Calculations on chalcopyrite As2CdSi with DFT-PBEsol (remark: doubtful: two programs disagree under PBEsol) yield a ΔE_f of -0.1 eV per atom. When As2CdSi (I-42d) is measured, the formation enthalpy is -74.5 kJ/mol.

Calculations on fluorite CeO2 (under +1.5% shear between [001] and [110]) with PBEsol+D4 yield a static dielectric constant of 28. Experimentally, unstrained CeO2 (Fm-3m) has a static permittivity of 23 (microwave dielectric resonator).

With HISS, we obtain for β-Mg2O7P2 (remark: without LO-TO splitting) a maximum zone-center phonon frequency (no LO-TO splitting) of 1196 cm^-1.

With DFT-HSE06, we obtain for BaLuP2Pd2 in #164 a cell volume per atom of 21 Å^3/atom.